First-principles data

AgInSe2 in R-3m
functional: PET-OMat-S (machine-learned potential)
volume: 23 Å³/atom
measured: AgInSe2 (I-42d): volume = 27.27 Å³/atom (diffraction)

HgSe2Zn in P3m1, #156
functional: WC
volume: 26 Å³/atom

IrPd3Si4 in Pm, #6, uniaxial strain ∥ [001]: -1.5%
functional: DFT-PBE
volume: 15 Å³/atom

murdochite-type MnNi6O8 in Fm-3m, #225
functional: DFT-PBE
remark: not the ground state
volume: 10 Å³/atom
measured: volume = 9.60 Å³/atom (diffraction)

BrCsI2Sn perovskite in P4/mmm, #123, (001)-plane biaxial strain: -0.75%
functional: DFT-PBEsol
volume: 43 Å³/atom

CaSr in P4/mmm, #123
functional: SevenNet-0 (machine-learned potential)
volume: 48 Å³/atom

Fe4Ni in Fmmm, #69
functional: EAM (force field)
volume: 12 Å³/atom

SnCSi6 in R3m
functional: revPBE
volume: 19 Å³/atom

CdFH3Mg in Amm2, #38
functional: PET-MAD-S 1.6 (machine-learned potential)
volume: 11 Å³/atom

zircon-type thorium germanate, uniaxial strain ∥ [100]: -1%
functional: DFT-r2SCAN
volume: 14 Å³/atom
measured: unstrained ThGeO4 (I41/amd): volume = 14.24 Å³/atom (diffraction)

NbTa2 in P-3m1, #164
functional: DFT-r2SCAN
volume: 19 Å³/atom

W4Mo in C2/m, +2.4% biaxial strain in the (100) plane
functional: EAM (force field)
volume: 16 Å³/atom

NbReV2Zr2 in C2/m, #12, (010)-plane biaxial strain: -1.5%
functional: PET-MAD-S 1.6 (machine-learned potential)
volume: 17 Å³/atom

AlAs4BGa2 in Pm, #6
functional: MACE-MPA-0 (machine-learned potential)
volume: 21 Å³/atom

Al4As2PSb in Cm, #8
functional: PET-MAD-S 1.6+D3(BJ) (machine-learned potential)
volume: 23 Å³/atom

cubic barium zirconate in Pm-3m, #221
functional: DFT-PBEsol
volume: 15 Å³/atom
measured: volume = 14.73 Å³/atom (diffraction)